Simulation summary

- Ti3Sb [Cmcm]: GGA-PBE cell volume per atom 17.8 Å³ per atom; vs experimental value: Ti3Sb (Pm-3n): volume 17.76 Å³/atom (diffraction)
- rubidium cyanamide [C2/m, no. 12]: r2SCAN, Reuss's bound at 300 K r2SCAN Reuss-averaged bulk modulus at 300 K 26 GPa
- LiMn2ZnN [P4/mmm]: r²SCAN current spin polarization along the optimal direction 15 %, maximum altermagnetic spin splitting 1.53 eV, average altermagnetic spin splitting 0.319 eV, energy of the lowest non-altermagnetic order relative to the lowest altermagnetic order 52.5 meV per magnetic atom
- Th2Os3Ir3Si4 [P6/mmm]: r²SCAN formation enthalpy -0.79 eV per atom